Computed values

Formula; Symmetry; System; Theory; Remark; Result; expt.
InSe; -; sheet; PBE0@PBE; -; CBM depth below vacuum 3.88 eV; -
VFe; Pm3̄m, No. 221; -; DFT (r2SCAN); doubtful; bulk modulus K 115 GPa; bulk modulus 176 GPa (ultrasonic pulse-echo)
ZrNbN₂; R3̄m, No. 166; -; DFT (PBE); -; density of electronic states g(E) within roughly 0.4 eV on either side of the Fermi level 0.367 states/eV per atom; -
MnFe₂CoNi₈; P4/mmm, No. 123; uniaxial strain ε = -1.5% along [001]; PET-OMat-S (machine-learned potential); -; V/N 11.1 Å3/atom; -